Simulation summary

Crystal & Space group & Method & Remark & V/N [Å3/atom] & lab value \\
\hline
CMo$_2$ & P$\bar{3}$m1 & GGA-PBE & - & 13 & - \\
Bi3SbSe3Te3 & Cm & PBE+D3(BJ) & - & 30 & - \\
ordered In$_{0.25}$Ga$_{0.75}$Se & Cm & PET-OMat-S+D3(BJ) (machine-learned potential) & - & 26 & - \\
NbO$_4$Ru & Cmmm & MACE-MPA-0 (machine-learned potential) & - & 12 & - \\
MgZnCl4 & Pc & DFT-LDA & - & 23 & - \\
CNNbZr & P3m1 & GGA-PBE & - & 12 & - \\
NiSi$_2$Ti & Pmmn & PET-OMat-S (machine-learned potential) & - & 14 & - \\
HgSe$_3$Zn$_2$ & Imm2 & PET-OMAD-S (machine-learned potential) & - & 24 & - \\
C$_2$Ru & Pmmn & GGA-PBEsol & - & 9 & - \\
Ir$_2$PdPtSi$_4$ & Pm & GGA-PBEsol & - & 14 & - \\
AgGa$_2$LiS$_4$ & Fmm2 & SevenNet-0 (machine-learned potential) & - & 21 & - \\
ordered PdSn$_{0.5}$Ge$_{0.5}$ & Pmn2$_1$ & PET-MAD-S 1.6 (machine-learned potential) & - & 18 & - \\
CHf$_3$N$_3$Zr & Amm2 & PET-OMAD-S (machine-learned potential) & - & 12 & - \\
B2 TiZn & Pm$\bar{3}$m & GGA-PBEsol & - & 15 & - \\
ThCr2Si2-type As$_2$BaRh$_2$ & - & GGA-PBEsol & - & 21 & - \\
CdMgO$_3$Zn & Cm & SevenNet-l3i5 (machine-learned potential) & - & 14 & - \\
gamma-LiFeO2 & I41/amd & rigid-ion Morse (force field) & not the ground state & 8 & - \\
BaHfO$_6$SrZr & Pmmm & GGA-PBEsol & - & 14 & - \\
Co & Fm-3m & EAM (force field) & - & 11 & volume = 11.17 Å³/atom (diffraction) \\
S$_2$Sb$_2$Te & C2/m & r2SCAN+rVV10 & - & 27 & - \\
Cu$_2$SSe$_3$SnZn & P1 & rev-vdW-DF2 & - & 23 & - \\
CrAlO$_{2}$Cl$_{2}$ & Pmm2 & rVV10 & - & 16 & - \\
ZrO2 & P42/nmc & r²SCAN & - & 11 & volume = 11.16 Å³/atom (diffraction) \\
Pd & Fm-3m & GGA-PBE & - & 15 & volume = 14.75 Å³/atom (diffraction) \\